Ba2InSbP (space group P21/m)
functional: r²SCAN+rVV10
computed band gap: 0.00 eV

Cs3TlNp2Se6 (space group C2/m)
functional: HSE06
computed band gap: 1.28 eV

AlNi$_4$Sc (space group F$\bar{4}$3m, cubic)
functional: r2SCAN
computed band gap: 0.00 eV

O$_6$Sn$_2$Zr (space group P$\bar{3}$1m, trigonal)
functional: HSE06
computed band gap: 5.02 eV

Ce$_3$NbO$_7$ (space group Cmcm, orthorhombic)
functional: HSE06
computed band gap: 2.06 eV

GdSc3(BO3)4 (space group P-1)
functional: HSE06
computed band gap: 6.14 eV

RbSm(CO3)2 (space group C2/c)
functional: HSE06
remark: 4f levels left out
computed band gap: 6.10 eV

CaO$_8$Ti$_4$ (space group C2/m, monoclinic)
functional: HSE06
computed band gap: 1.15 eV

BaSr(CO3)2 (space group C2/c)
functional: GW (G0W0@r²SCAN)
computed band gap: 8.04 eV

CaNbO$_3$ (space group R3c, rhombohedral)
functional: HSE06
computed band gap: 0.00 eV

Fe$_2$O$_7$Ti$_2$ (space group C2/m, monoclinic)
functional: GW (G0W0@r²SCAN)
computed band gap: 3.19 eV
measured: Fe2O7Ti2 (phase not stated): optical gap = 2.5 eV

strontium dinitrate (space group Fdd2, orthorhombic)
functional: HSE06
computed band gap: 5.41 eV

MoS$_2$Se$_2$W (space group P$\bar{3}$m1, trigonal)
functional: HSE06
computed band gap: 1.25 eV
measured: MoS2Se2W (alloy, P63/mmc): optical gap = 1.74 eV (nanostructure, UV-Vis absorbance)

NaUVO6 (space group P21/c)
functional: HSE06
computed band gap: 3.85 eV

cobalt(II) metaphosphate (space group C2/c, monoclinic)
functional: HSE06
computed band gap: 4.89 eV

C$_{16}$H$_{16}$N$_6$O$_8$ (space group C2, monoclinic)
functional: HSE06
computed band gap: 4.23 eV

Hf3TiIn2C2 (space group P3m1)
functional: r2SCAN
computed band gap: 0.00 eV

Li$_2$Ni$_3$O$_8$Te (space group C2/m, monoclinic)
functional: HSE06
computed band gap: 1.79 eV

(H3O)AsF6 (space group P-1)
functional: HSE06
computed band gap: 7.95 eV

Ga$_3$InIr$_4$La$_2$ (space group P$\bar{4}$m2, tetragonal)
functional: r2SCAN
computed band gap: 0.00 eV

metaarsenious acid (space group Pna2$_1$, orthorhombic)
functional: HSE06
computed band gap: 5.06 eV

C$_{21}$H$_{16}$FN (space group P$\bar{1}$, triclinic)
functional: HSE06
computed band gap: 3.52 eV

CsPdHBr6 (space group P-1)
functional: HSE06
computed band gap: 1.33 eV

LiN$_3$Ti$_2$ (space group Immm, orthorhombic)
functional: r2SCAN
computed band gap: 0.45 eV